Computed values

In the lab, In3Se4 (phase not stated) shows an optical gap of 0.55 eV (approximate, self-doped n-type).
Task: estimate the HSE06+D3(BJ) result for a freestanding sheet of rhombohedral In3Se4 [R-3m, rhombohedral] (1 layer thick).
Answer: theoretical band-gap energy 0.00 eV

Task: estimate the LDA result for neutral antisite arsenic on the nickel sublattice in niccolite (NiAs) (cell size N_atoms = 32).
Answer: near-Fermi-level density of states (DOS, window half-width ≈ 0.4 eV) 0.547 states/eV per atom

Task: estimate the HSE06 result for the (110) surface of MgLaYAl [F-43m] (10.6 Å film).
Answer: E_vac − EF 3.46 eV

Q: What does SevenNet-l3i5+D3(BJ) (machine-learned potential) give for monoclinic Mg2Zn3Se4Te [Cm, monoclinic]?
A: The atomic volume is 25.1 A^3/atom.

Task: estimate the MS-PBEl result for a neutral vacancy on the zirconium sublattice in cubic ZrNbW4 [F-43m, cubic] (24-atom host supercell, chemical potentials taken from the elemental phases).
Answer: E_form 5.68 eV

Q: What does PBEsol give for the (100) facet of tetragonal Ba2UCuO6 [I4/m, tetragonal] (8.5 Å thick film) (remark: doubtful: the result may have an error that comes from the set-up or the analysis)?
A: The largest local magnetic moment (spin contribution) is 0.501 μB.

Task: estimate the HSE06 result for a neutral vacancy on the tantalum sublattice in cubic ZrTa2 [Fd-3m, cubic] (supercell of 24 atoms, under tantalum-rich conditions) (remark: doubtful: it includes the strain energy of another functional's geometry).
Answer: E_form 1.08 eV

Q: What does PET-MAD-S 1.6 (machine-learned potential) give for rhombohedral Mg2Pb3S4Se [R-3m, rhombohedral]?
A: The G_Hill is 32.51 GPa, the isotropic Young's modulus in the Voigt–Reuss–Hill (VRH) scheme is 82.73 GPa, the c11 is 93.79 GPa, the c12 is 38.34 GPa, the c13 is 43.72 GPa and the c33 is 108.7 GPa.

Q: What does PBEsol+DMFT give for the (100) facet of beta-MoB (4.7 Å thick film)?
A: The maximum PM-phase persistent d-shell moment is 0.203 μB, the instantaneous d-shell moment (maximum over sites) is 1.794 μB and the mass enhancement factor is 1.145.

Q: What does PBEsol give for monoclinic Ba2In3Bi2 [C2/m, monoclinic]?
A: The frequency of the lowest Γ-point optical mode (negative values denote imaginary frequencies) is 35.62 cm^-1.

Q: What does r2SCAN give for the (001) facet of monoclinic Mg4Y3Cu2 [C2/m, monoclinic] (7.6 Å thick film)?
A: The E_vac − EF is 3.24 eV.

Q: What does PBEsol give for the (101) facet of tetragonal Nb2Pd [I4/mcm, tetragonal] (6.0 Å thick film)?
A: The surface formation energy is 2.32 J/m².

Q: What does PET-OMAD-S (machine-learned potential) give for rhombohedral Zr3TeSe2 [R32, rhombohedral]?
A: The atomic volume is 20.8 A^3/atom.

Task: estimate the PBEsol result for Fe2IrZn [Cmmm].
Answer: length of lattice vector a 5.123 Å, b 7.412 Å and lattice constant c 2.615 Å

Q: What does r2SCAN give for the (100) facet of tetragonal CeCu2Si2 [I4/mmm, tetragonal] (8.1 Å thick film)?
A: The surface formation energy is 1.76 J/m².

When Ba3SrTa2O9 (P-3m1) is measured, a = 5.95, c = 7.47 Å (powder).
Q: What does PBEsol give for Ba3SrTa2O9 [P-3m1]?
A: The crystal density is 7.219 g/cm3, the avg. NN distance rNN is 2.171 Å, the length of lattice vector a is 5.913 Å, the lattice constant c is 7.639 Å and the average distance between Ta and its 3 nearest neighbours is 1.903 Å.

Task: estimate the PBEsol result for Y10CdAg [I4/mmm].
Answer: atomic volume 28.7 A^3/atom

Task: estimate the PBEsol result for the (111) surface of Mg3Ga [Pm-3m] (10.0 Å film).
Answer: surface formation energy 0.63 J/m²

Task: estimate the PET-OMAD-S (machine-learned potential) result for LiMgRh8Zn2Ga4 [I4/mmm].
Answer: aggregate shear-wave velocity VS 2.927 km s⁻¹ and Debye temperature ΘD from the average sound velocity 411.4 K

Task: estimate the HSE06 result for the (110) facet of tetragonal CoPt2Cu [P4/mmm, tetragonal] (3.8 Å thick film) (remark: doubtful: the cells may be in different spin or electronic states, so their differences needn't come from the stated change).
Answer: net spin moment 0.73 μB/atom

Q: What does HSE06 give for the (001) facet of monoclinic Pd2AsSe [P2_1/c, monoclinic] (8.5 Å thick film)?
A: The near-Fermi-level density of states (DOS, window half-width ≈ 0.2 eV) is 0.264 states/eV per atom.

Measurements on CdSnP2 (I-42d) find a band gap of 1.17 eV (chalcopyrite, 298 K, direct).
Q: What does DD-RSH-CAM give for chalcopyrite CdSnP2 [I-42d]?
A: The theoretical maximum gap around the Fermi energy is 1.084 eV and the theoretical E_gap (HOMO-LUMO) is 1.084 eV.

Task: estimate the BEEF-vdW result for a (001) thin film of TiPtAu (~8 Å thick, indexed on the ordered crystal's axes, outermost Au replaced by Zn).
Answer: near-Fermi-level density of states (DOS, window half-width ≈ 0.2 eV) 0.702 states/eV per atom

Task: estimate the r2SCAN result for the (001) facet of orthorhombic Cr2Pd6Ni [Fmmm, orthorhombic] (11.6 Å thick film) (remark: not the ground state).
Answer: near-Fermi-level density of states (DOS, window half-width ≈ 0.2 eV) 1.123 states/eV per atom, spin polarization near EF 27.11 % and largest local magnetic moment (spin contribution) 3.565 μB

Q: What does PBEsol+D3(BJ) give for Be2HgZnSe4 [Cm]?
A: The theoretical smallest direct gap is 1.053 eV.

Task: estimate the HSE06 result for a neutral vacancy on the carbon sublattice (9-fold site) in hexagonal ZrCoC [P-62m, hexagonal] (27-atom host supercell, chemical potentials taken from the elemental phases) (remark: doubtful: it includes the strain energy of another functional's geometry).
Answer: E_form 3.22 eV

Q: What does r2SCAN give for orthorhombic Ru4Al3Ge3 [Cmmm, orthorhombic]?
A: The atomic volume is 13.8 A^3/atom.

Q: What does sX-LDA give for Sr3As2 [Immm]?
A: The theoretical smallest direct gap is 0.469 eV and the harmonic average of the effective mass of holes over crystal directions is 0.730 m0.

Task: estimate the HSE06 result for a neutral Sb vacancy (site 2 of 6) in In5AlSb6 [P3m1] (36-atom cell).
Answer: theoretical E_gap (HOMO-LUMO) 0.000 eV

Q: What does HSE06 give for the (11-20) facet of rhombohedral CsRhSe2 [R3m, rhombohedral] (7.8 Å thick film)?
A: The ionization energy is 3.66 eV.

Task: estimate the vdW-DF-C09 result for the (110) surface of TaRu5Si4 [P4/mmm] (8.2 Å film).
Answer: E_vac − EF 4.71 eV

Task: estimate the PBEsol result for Ca3Sn [P63/m] (remark: without LO-TO splitting).
Answer: maximum zone-center phonon frequency (no LO-TO splitting) 211 cm^-1